First-principles data

zinc-blende indium bismuthide / PET-MAD-S 1.6 (machine-learned potential) / volume 38.4 Å³ per atom; vs experimental value: InBi (P4/nmm): volume 29.88 Å³/atom (diffraction)
CuLuS₂ [P3m1, trigonal] / DFT (PBEsol) / volume 18.8 Å³ per atom; vs experimental value: CuLuS2 (Pnma): volume 20.06 Å³/atom (diffraction)
t-sodium thiophosphate / PET-OMat-S+D3(BJ) (machine-learned potential) / volume 20.2 Å³ per atom; vs experimental value: volume 21.44 Å³/atom (300 K, diffraction)
Al₃AsP₂ [Cm, monoclinic] / MACE-MPA-0 (machine-learned potential) / volume 21.5 Å³ per atom
AlCuNi [I4mm, tetragonal] / DFT (PBE) / volume 12.2 Å³ per atom
strontium lanthanum gallate [I4mm, tetragonal] / DFT (PBEsol) / volume 13.2 Å³ per atom
PbSi [P6₃mc, hexagonal] / SevenNet-l3i5 (machine-learned potential) / volume 32.1 Å³ per atom
Al₃B₂GaIn₆Sb₁₂ [P1, triclinic] / DFT (PBEsol) / volume 29.6 Å³ per atom
full-Heusler GeLiPd₂ / DFT (PBEsol) / volume 13.5 Å³ per atom
O₄RuZr [I4₁md, tetragonal] / DFT (PBEsol) / volume 11.5 Å³ per atom
GeSb₄SnTe₈ [P2/m, monoclinic] / rev-vdW-DF2 / volume 31.9 Å³ per atom
HfWN2 [P-6m2] / DFT (PBE) / volume 12.7 Å³ per atom
Bi₂GeTe₄ [R3m, rhombohedral] / rev-vdW-DF2 / volume 32.6 Å³ per atom; vs experimental value: Bi2GeTe4 (R-3m): volume 29.61 Å³/atom (diffraction)
ordered PtSe₁.₅Te₀.₅ [P3m1, trigonal] / PBE+D3(BJ) / volume 20.7 Å³ per atom
S₂Se₃TeZn₆ [P2, monoclinic] / DFT (PBEsol) / volume 20.0 Å³ per atom
Al₂NP [R3m, rhombohedral] / PET-OMAD-S (machine-learned potential) / volume 15.0 Å³ per atom